PBE predicts that BaZnAsF in No. 129 (remark: doubtful: the gap is so narrow that the bands may be inverted) has an electron effective mass m* of 0.21 m0. PBEsol predicts that ordered BTa₀.₅Nb₀.₅O₄ in No. 119 (uniaxial strain ∥ [110]: +2%, transverse dimensions constant) (remark: doubtful: the result may have an error that comes from the set-up or the analysis) has an electron effective mass m* of 3.38 m0. PBEsol predicts that NbN in Fm-3m has a volume of 11 A^3/atom. In experiments on NbN (Fm-3m), the volume is 10.52 Å³/atom (diffraction). PBE gives TiW in No. 65 a volume of 16 A^3/atom. PBEsol predicts that zinc-blende GaSb in No. 216 ([001] axis strained uniaxially by +0.8%) (remark: without LO-TO splitting) has a top zone-centre optical mode of 221 1/cm. As measured, GaSb (F-43m) has a highest zone-centre phonon of 226 cm⁻¹ (by Raman scattering, on a bulk sample). r2SCAN gives CoPdGeSi in Pm a volume of 14 A^3/atom. rev-vdW-DF2 gives δ-MoN in No. 186 ((0001) in-plane biaxial strain of -1%) an average DOS within approximately ±0.4 eV of the Fermi level of 0.409 states/eV per atom. PBEsol predicts that CeTi in No. 166 has a volume of 21 A^3/atom. PBE+D3(BJ) gives ZrMo₂ReS₈ in No. 156 a volume of 18 A^3/atom. PBE+D3(BJ) gives ordered BiSbSe₀.₅Te₂.₅ in No. 160 ((0001) in-plane biaxial strain of -1.5%) an E_strain of 3.239 meV per atom and a direction-averaged in-plane stress σip (positive for tension) of -1.106 GPa. PET-OMat-S (machine-learned potential) gives 10H-ZnS ([112̄0] axis strained uniaxially by -3%) a volume of 20 A^3/atom. As measured, unstrained ZnS (10-layer polytype, P63mc) has a volume of 19.76 Å³/atom (diffraction). PBE gives Cd2SnGeO6 in R3 (at 16 GPa) a volume of 11 A^3/atom. revPBE gives RuIr in Pm-3m (on the lattice of RuAl) an average DOS within approximately ±0.2 eV of the Fermi level of 1.764 states/eV per atom, an average Fermi velocity of 3.421 10⁵ m/s, a spin polarization near the Fermi level of 10.37 % and a largest atomic spin magnetic moment of 0.378 Bohr magnetons. SevenNet-0 (machine-learned potential) gives Sc2AgGeN4 in P-6m2 a volume of 13 A^3/atom. SevenNet-0 (machine-learned potential) predicts that MnTe in Fm-3m (+1% biaxial strain in the (111) plane) (remark: not the ground state) has a volume of 24 A^3/atom. Measurements on unstrained MnTe (P63/mmc) find a volume of 26.62 Å³/atom (diffraction). r2SCAN gives Ge₂Si in No. 6 a smallest separation between any silicon atom and another atom of 2.354 Å. PET-OMAD-S (machine-learned potential) predicts that Ti₂PdZn in No. 123 (remark: doubtful: it relaxed to a cell whose proportions differ from the given one's by over 8%) has a volume of 15 A^3/atom. r2SCAN predicts that Ru₂Rh in No. 63 has a volume of 14 A^3/atom. PET-MAD-S 1.6 (machine-learned potential) gives ordered KTa₀.₅Nb₀.₅O₃ in No. 38 ((001) in-plane biaxial strain of -0.75%) an E_strain of 1.491 meV per atom and a direction-averaged in-plane stress σip (positive for tension) of -2.454 GPa. LDA gives ordered W₀.₅Mo₀.₅SSe in No. 187 (+3.6% biaxial (0001) strain at constant perpendicular cell length) (remark: doubtful: so small a gap may close between the k-points) a theoretical band gap of 0.0 eV. Experiment gives W0.5Mo0.5SSe (alloy, P63/mmc) an optical gap of 1.74 eV (nanostructure, UV-Vis absorbance). PBE predicts that Ga2AlP3 in I-4m2 (-1.5% biaxial strain in the (001) plane) has a volume of 21 A^3/atom. SevenNet-0 (machine-learned potential) predicts that BaZrO2 in R3m has a frequency of the lowest Γ-point optical mode (negative values denote imaginary frequencies) of 61.49 1/cm. PET-OMAD-S (machine-learned potential) predicts that BN in F-43m (remark: doubtful: it includes the strain energy of another functional's geometry) has an energy difference ΔE with respect to the P63/mmc phase of -38.80 meV per atom. r2SCAN gives Ga₇As₃Sb₄ in No. 8 a volume of 26 A^3/atom.